Calculated properties

Compound, Space group, Functional, Remark, Maximum zone-center phonon frequency (no LO-TO splitting) [cm-1], measured
Cu₂SiO₃, "Pmmn, no. 59", r2SCAN+U+rVV10, without LO-TO splitting, 1110, -
MoWYO₆, "P312, no. 149", r²SCAN, without LO-TO splitting, 735, -
FeNbO4, P-421m, r2SCAN+U, without LO-TO splitting, 828, "FeNbO4 (monoclinic, ordered wolframite type, P2/c): highest zone-centre phonon 818 cm⁻¹ (powder, Raman)"
La2BeO4, Pnma, r²SCAN, without LO-TO splitting, 1034, -